1. (110)-oriented zinc-blende SZn surface (F-43m, #216), 5.7 Å thick film: DFT (PBEsol) ionization potential 6.0 eV [experiment: ionisation energy = 7.5 eV ((110) face, photoemission)]
2. (11-20)-oriented AlGaNP surface (R3m, #160), 7.1 Å thick film: DFT (PBE) ionization potential 5.4 eV